PBEsol predicts that the (001) surface of CrSi (P213) (9.1 Å film) (remark: doubtful) has a surface energy of 2.54 J/m². MACE-MPA-0 (machine-learned potential) predicts that NdMn₆Si₆ (P6/mmm, hexagonal) has a volume of 13.6 Å³ per atom. PBEsol predicts that Hf substituting for Nb in Li2NbAsO6 (R3) (1 in 4) (remark: doubtful) has a net spin moment of the cell of 0.998 μB. LDA gives hafnium germanate (Cmmm, orthorhombic) a lattice constant a of 6.454 Å, a lattice constant b of 6.576 Å and a lattice constant c of 3.023 Å. PBEsol predicts that Ti-site Mo (3-fold site) in titanium aluminum carbide 312 MAX phase (with 5.56% molybdenum) has a lattice constant a of 3.052 Å, a lattice constant c of 18.43 Å, a mean distance from the doped site to its 3 nearest neighbours of 2.060 Å and a change in volume per atom of -0.475 %. revPBE+D3(BJ) predicts that Hg-site Au in a sheet of mercuric sulfate (substitution level 1/4) has a net spin moment of the cell of 1 μB and a largest spin moment on one atom of 0.451 μB. HSE06@PBE gives the (112̄0) face of CdZnSeTe (R3m, rhombohedral) (8.6 Å thin film) a theoretical smallest direct gap of 2.244 eV. LDA predicts that BaZrGe₂ (Pmn2₁, orthorhombic) has a formation energy of -0.63 eV per atom. PBE gives 3C-silicon carbide a shear modulus (Hill average) of 187.0 GPa, a Young's modulus (Hill average) of 433.7 GPa, an elastic constant C11 of 383.7 GPa, an elastic constant C12 of 126.8 GPa, an elastic constant C44 of 240.6 GPa and a Poisson's ratio (Hill average) of 0.160. In experiments on it, the shear modulus is 168.3 GPa (β, cubic), the Young's modulus is 420 GPa (β), the C11 is 395 GPa, the C12 is 142 GPa (β, single crystal, 298 K), the C44 is 256 GPa (zinc blende (3C, beta), quoted earlier experiment) and the Poisson's ratio is 0.19 (β). PBE+D3 gives a sheet of Tl2O (R-3m) (1 layer) an electron affinity of 3.78 eV. HSE06 predicts that a neutral As antisite on the Ag site in SrAgAs (P6₃/mmc, hexagonal) (24 atoms per supercell) has a theoretical widest gap near the Fermi level of 0.538 eV and a theoretical gap between filled and empty levels of 0.538 eV. LDA (VWN) predicts that BiSbSTe2 (R3m) has a theoretical smallest direct gap of 0.429 eV. WC gives the (001) surface of Fe (Fm-3m) (5.5 Å film) a theoretical band gap of 0.00 eV. As measured, bulk Fe (Im-3m) has a band gap of 0 eV (a metal, no gap). LDA gives In2AlGaSb4 (Pm) (remark: doubtful) an elastic Debye temperature of 226.2 K. r2SCAN gives the (010) face of tantalum pentoxide (Cmmm, orthorhombic) (19.5 Å thin film) an ionization energy of 5.87 eV. PBE gives the (110) face of half-Heusler TiNiSi (5.9 Å thin film) a mean distance to the nearest neighbour of 2.341 Å, a distance between the film's outermost nuclei of 3.934 Å and a shortest distance between two atoms of 2.324 Å.